Calculated properties

Pb2Sb2O5 in P-3m1 by LDA (remark: doubtful: it includes the strain energy of another functional's geometry) => formation energy per atom -1.1 eV per atom
La2YTi3O9 in P-3m1 by vdW-DF => density of states N(E) averaged over approximately EF ± 0.4 eV 0.440 states/eV per atom
MnSb in P63/mmc, started as wurtzite by SevenNet-l3i5 (machine-learned potential) => volume 27 Å³/atom; vs experimental value: volume 21.57 Å³/atom (diffraction)
WTa3Hf2C6 in Cm, -1% biaxial strain in the (001) plane by PBE => volume 11 Å³/atom